double perovskite Sr2InTaO6 / r²SCAN / r2SCAN coherence fraction κ_C/(κ_P + κ_C) at room temperature 13 % / average frequency-normalised phonon broadening at room temperature at the r2SCAN level 2.8 % / lattice thermal conductivity along the most conductive direction at room temperature (BTE, r2SCAN) 4.20 W/m·K / phonon mean-free-path at a normalised accumulated thermal conductivity of 0.5 at room temperature (Peierls–Boltzmann equation, r²SCAN) 26.4 nm / directionally averaged lattice thermal conductivity κ_l at room temperature for a monoisotopic composition (Peierls–Boltzmann equation, r2SCAN) 4.05 W/m·K / four-phonon (4ph) share of scattering among the phonons responsible for heat transport at room temperature from the Peierls–Boltzmann equation in r2SCAN 9 %
Fe2VSi (Fm-3m) / r²SCAN / photon-energy span of the hyperbolic band 0.04 eV / chroma √(a*² + b*²) 4 / CIE 1976 lightness (L*) 80 / a* (CIE 1976 L*a*b*) 0.00 / b* -4 / plasma energy (minimum over polarisation directions) 2.24 eV
K2CoInH6 (Fm-3m) / r²SCAN / magnetization M 0.00 μB/atom
CsHS (I4/m) / the Bethe-Salpeter equation (on r²SCAN's bands) / total oscillator strength of the first bright excitonic transition 0.53 per nm³ / first bright exciton's oscillator strength in its most strongly absorbed polarisation 0.8 per nm³ / S_1 exciton binding energy (BSE) 0.696 eV / first bright exciton energy above S_1 138 meV
Sr2RuH6 (Fm-3m) / r²SCAN / formation enthalpy -0.70 eV atom⁻¹
RbOCN (P4/mmm) / r²SCAN / magnetization M 0.00 μB/atom
fluorite-type NbH2 (Fm-3m) / r²SCAN+rVV10 / V/N 7.8 Å³/atom [observed: volume 7.92 Å³/atom (diffraction)]
PbTa2Se4 (Imm2) / r²SCAN / mass density 8.57 g cm⁻³ / energy relative to competing phases 38 meV per atom / E_coh per atom 4.94 eV atom⁻¹ / Fermi-level density of states 0.38 per eV per atom
SrSn4 (Cmcm) / r²SCAN / photon-energy span of the hyperbolic band 0.00 eV / chroma √(a*² + b*²) 3 / CIE 1976 lightness (L*) 89 / a* (CIE 1976 L*a*b*) 0.00 / b* 3 / plasma energy (minimum over polarisation directions) 4.84 eV
Bi2Se3 (P-3m1) / r²SCAN+rVV10 / mass density 7.36 g cm⁻³ / E_coh per atom 3.07 eV atom⁻¹ [observed: Bi2Se3 (R-3m): density 7500 kg/m³, or 7.5 g/cm³, cohesive energy 2.62 eV per atom (heats of formation)]
KCu3S2 (P-3m1) / HSE / V/N 25.0 Å³/atom [observed: KCu3S2 (C2/m): volume 18.23 Å³/atom (diffraction)]
LuAgS2 (Pnma) / r²SCAN with independent particles and HSE06's gap, where absorption reaches 1 per μm / photon energy at which the absorption coefficient reaches 1 μm⁻¹ 3.26 eV
Rb2CdO2 (Pbcn), temperature: 300 / r²SCAN / lattice thermal conductivity along the most conductive direction at room temperature (BTE, r2SCAN) 1.60 W/m·K / directionally averaged lattice thermal conductivity κ_l at room temperature for a monoisotopic composition (Peierls–Boltzmann equation, r2SCAN) 1.24 W/m·K / four-phonon (4ph) share of scattering among the phonons responsible for heat transport at room temperature from the Peierls–Boltzmann equation in r2SCAN 10 % / phonon mean-free-path at a normalised accumulated thermal conductivity of 0.5 at room temperature (Peierls–Boltzmann equation, r²SCAN) 8.7 nm
LaTiTaO6 (P212121) / r²SCAN / formation enthalpy -3.47 eV atom⁻¹
Sb2PoTe2 (P-3m1) / r²SCAN+D4 / formation enthalpy -0.07 eV atom⁻¹
Pb2BiBrCl6 (Immm) / HSE / theoretical band-gap energy 2.85 eV